r²SCAN+rVV10 gives Sn<sub>2</sub>S<sub>3</sub>Te (space group P3m1) (remark: without LO-TO splitting) a highest-frequency Γ mode without LO–TO splitting of 332 1/cm.

LDA gives RhPt<sub>2</sub>Zn (space group Cmmm) (remark: without LO-TO splitting) a highest-frequency Γ mode without LO–TO splitting of 240 1/cm.

r²SCAN+D3(BJ) gives Pt<sub>3</sub>SeS<sub>3</sub>Te<sub>2</sub> (space group P3m1) (under biaxial strain of -2.4% in the (0001) plane) (remark: without LO-TO splitting) a highest-frequency Γ mode without LO–TO splitting of 326 1/cm.

EAM (force field) predicts that PdCu<sub>2</sub> (space group C2/m) (at a pressure of 8 GPa) (remark: without LO-TO splitting) has a highest-frequency Γ mode without LO–TO splitting of 277 1/cm.

GGA-PBEsol gives Nb<sub>5</sub>Cr (space group P4/mmm) (remark: without LO-TO splitting) a highest-frequency Γ mode without LO–TO splitting of 249 1/cm.

LDA predicts that Mg<sub>2</sub>HgGe (space group Fm-3m) (remark: without LO-TO splitting) has a highest-frequency Γ mode without LO–TO splitting of 204 1/cm.

SevenNet-l3i5+D3(BJ) (machine-learned potential) predicts that MgCd3Hg2S6 (space group P3m1) (+0.8% uniaxial strain along [11-20]) (remark: without LO-TO splitting) has a highest-frequency Γ mode without LO–TO splitting of 343 1/cm.

r²SCAN predicts that 8H-silicon carbide (-1.5% uniaxial strain parallel to [1-100]) (remark: without LO-TO splitting) has a highest-frequency Γ mode without LO–TO splitting of 972 1/cm. When unstrained SiC (3-layer polytype, F-43m) is measured, the highest zone-centre phonon is 795 cm⁻¹ (Raman).

HSE gives ZrZnCuIn (space group F-43m) (remark: without LO-TO splitting) a highest-frequency Γ mode without LO–TO splitting of 190 1/cm.

GGA-PBEsol predicts that Pt<sub>2</sub>IrGe (space group Fmmm) (remark: without LO-TO splitting) has a highest-frequency Γ mode without LO–TO splitting of 271 1/cm.

LDA gives Na<sub>2</sub>CaCl<sub>4</sub> (space group Cmmm) (remark: without LO-TO splitting) a highest-frequency Γ mode without LO–TO splitting of 282 1/cm.

GGA-PBEsol gives Ca<sub>2</sub>PdNiZn (space group Imm2) (under biaxial strain of -1.5% in the (001) plane) (remark: without LO-TO splitting) a highest-frequency Γ mode without LO–TO splitting of 225 1/cm.

GGA-PBEsol gives InS (space group Pnnm) (+1% biaxial strain in the (100) plane, other dimensions held) (remark: without LO-TO splitting) a highest-frequency Γ mode without LO–TO splitting of 313 1/cm. Measurements on unstrained InS (Pnnm) find a highest zone-centre phonon of 317.6 cm⁻¹ (single crystal, 300 K, Raman scattering).

GGA-PBEsol gives CdHgZn2Se4 (space group P3m1) (+6.75% shear strain between [11-20] and [1-100]) (remark: without LO-TO splitting) a highest-frequency Γ mode without LO–TO splitting of 224 1/cm.

GGA-PBEsol predicts that KGaSnS<sub>4</sub> (space group I-4) (under biaxial strain of -1.5% in the (001) plane) (remark: without LO-TO splitting) has a highest-frequency Γ mode without LO–TO splitting of 363 1/cm.

r²SCAN predicts that zinc oxide (ZnO) (+1% uniaxial strain parallel to [1-100]) (remark: without LO-TO splitting) has a highest-frequency Γ mode without LO–TO splitting of 541 1/cm. Experiment gives unstrained ZnO (P63mc) a highest zone-centre phonon of 551.7 cm⁻¹ (single crystal, 10 K, inelastic neutron scattering).

GGA-PBEsol gives Sn<sub>3</sub>Se<sub>2</sub>Te (space group C2/c) (remark: without LO-TO splitting) a highest-frequency Γ mode without LO–TO splitting of 133 1/cm.

PET-MAD-S 1.6 (machine-learned potential) gives Ag<sub>2</sub>MgGeTe<sub>4</sub> (space group I-4) (remark: without LO-TO splitting) a highest-frequency Γ mode without LO–TO splitting of 255 1/cm.

rVV10 gives ThOHBr (space group R-3m) (at the lattice parameters of ThOHCl) (remark: without LO-TO splitting) a highest-frequency Γ mode without LO–TO splitting of 1283 1/cm.

PET-OMat-S (machine-learned potential) predicts that BaScSb (space group P4/nmm) (remark: without LO-TO splitting) has a highest-frequency Γ mode without LO–TO splitting of 204 1/cm.

HSE06+D3 predicts that In<sub>2</sub>Br<sub>4</sub>ICl (space group Cm) (at the lattice parameters of Sc<sub>2</sub>Br<sub>4</sub>ICl) (remark: without LO-TO splitting) has a highest-frequency Γ mode without LO–TO splitting of 242 1/cm.

AM05 predicts that CaHfSb<sub>2</sub> (space group R3m) (remark: without LO-TO splitting) has a highest-frequency Γ mode without LO–TO splitting of 192 1/cm.

r²SCAN predicts that Ca2Cd3Se4Te (space group Cm) (+2.25% uniaxial strain along [100]) (remark: without LO-TO splitting) has a highest-frequency Γ mode without LO–TO splitting of 205 1/cm.

HSE gives Ir2Si (space group Fm-3m) (remark: without LO-TO splitting) a highest-frequency Γ mode without LO–TO splitting of 387 1/cm.

vdW-DF2 gives Sr<sub>2</sub>YFeO<sub>6</sub> (space group Fm-3m) (remark: not the ground state; without LO-TO splitting) a highest-frequency Γ mode without LO–TO splitting of 731 1/cm.

GGA-PBEsol predicts that CdTl<sub>4</sub>Sb<sub>4</sub>Se (space group R3m) (remark: without LO-TO splitting) has a highest-frequency Γ mode without LO–TO splitting of 156 1/cm.

PET-OMat-S (machine-learned potential) gives LiRh<sub>2</sub>Al (space group Fm-3m) (at the lattice parameters of MnRh<sub>2</sub>Al) (remark: without LO-TO splitting) a highest-frequency Γ mode without LO–TO splitting of 411 1/cm.

PET-OMat-S (machine-learned potential) predicts that InGeGaTe<sub>3</sub> (space group I4mm) ((100) plane strained biaxially by +2%, remaining dimensions unchanged) (remark: without LO-TO splitting) has a highest-frequency Γ mode without LO–TO splitting of 150 1/cm.

HISS gives IrAl<sub>5</sub> (space group Pmmm) (remark: without LO-TO splitting) a highest-frequency Γ mode without LO–TO splitting of 414 1/cm.

PET-OMat-S (machine-learned potential) gives B2NP (space group P-4m2) (remark: without LO-TO splitting) a highest-frequency Γ mode without LO–TO splitting of 907 1/cm.

LDA predicts that AuInS<sub>2</sub> (space group R-3m) (remark: without LO-TO splitting) has a highest-frequency Γ mode without LO–TO splitting of 432 1/cm.

rVV10 predicts that sulphur dioxide (SO<sub>2</sub>) (space group Aea2) (remark: without LO-TO splitting) has a highest-frequency Γ mode without LO–TO splitting of 1190 1/cm. Experiment gives it a highest zone-centre phonon of 1322 cm⁻¹ (infrared absorption).